Calculated properties

| compound | space group | method | result | experiment |
|---|---|---|---|---|
| TlCr5Se8 | C2/m | BEEF-vdW | length of lattice vector a 19.168 angstrom; b-axis length 3.714 angstrom; lattice parameter c 9.178 angstrom; β angle 105.25 ° | a = 18.699, b = 3.594, c = 8.942 Å (diffraction, on the paper's own axes) |
| cubic BaF2 | Fm-3m | r2SCAN+D4 | incompressibility 62 GPa | bulk modulus 58.1 GPa (298 K, ultrasonic pulse superposition) |